K2MgI4 (I4/mmm) / r2SCAN / volume 42.2 Å³ per atom
tetragonal Ba3In2Zn (P4/mmm) / PET-OMAD-S (machine-learned potential) / volume 34.9 Å³ per atom
tetragonal W3TaSi8 (P4/mmm) / PBEsol / volume 13.6 Å³ per atom
rhombohedral RhPd (R-3m) / HSE06 / volume 14.1 Å³ per atom
tetragonal YScCu2O2Te2 (P4mm) / PBEsol / volume 17.2 Å³ per atom
tetragonal Cs2SbOF5 (I4mm) / PBEsol (remark: doubtful: two programs disagree under PBEsol) / volume 21.6 Å³ per atom
Sc2NbSiO7 (Cm) / r2SCAN / volume 12.7 Å³ per atom
monoclinic YSn (P21/m) / r2SCAN / volume 27.5 Å³ per atom
cubic MgSnTe (F-43m) / PBEsol / volume 31.4 Å³ per atom
triclinic ZnSc2SSe3 (P1) / r2SCAN / volume 27.3 Å³ per atom
cubic Fr2TlScCl6 (Fm-3m) / r2SCAN / volume 34.2 Å³ per atom
cubic La3YO (Pm-3m), at 0.5 GPa / LDA / volume 25.3 Å³ per atom
Cd3SnSe4 (I-42m) / WC / volume 30.1 Å³ per atom
triclinic ScSbS2 (P1) / PET-MAD-S 1.6 (machine-learned potential) (remark: doubtful) / volume 25.4 Å³ per atom
orthorhombic WAlO4 (Cmmm), -1.5% uniaxial strain along [001] / rMS-RPBEl / volume 10.1 Å³ per atom; vs experiment: unstrained WAlO4 (C2/m): volume = 9.78 Å³/atom (diffraction)
trigonal InGa3PSb3 (P3m1), -3% uniaxial strain along [1-100] / r2SCAN / volume 27.7 Å³ per atom
tetragonal CaMn2Bi2 (I4/mmm), at 0.5 GPa / PBEsol / volume 24.2 Å³ per atom
tetragonal KHg2GaSe4 (I-4) / MACE-MPA-0 (machine-learned potential) / volume 32.0 Å³ per atom
tetragonal Pt2Ni4AlGe5 (I4/mmm) / r2SCAN+rVV10 / volume 13.3 Å³ per atom
tetragonal PdNiGe (P4/nmm), -0.75% biaxial strain in the (110) plane / PBEsol / volume 13.2 Å³ per atom
trigonal CaLaAu2As2 (P-3m1) / SevenNet-0 (machine-learned potential) / volume 23.5 Å³ per atom
orthorhombic NbPdSi (Pnma) / PET-OMAD-S (machine-learned potential) / volume 14.8 Å³ per atom
hexagonal LiPtGa (P63/mmc) / PET-OMat-S (machine-learned potential) / volume 15.0 Å³ per atom
9R perovskite BaSiO3, +2.4% biaxial strain in the (11-20) plane / PET-OMat-S (machine-learned potential) / volume 12.7 Å³ per atom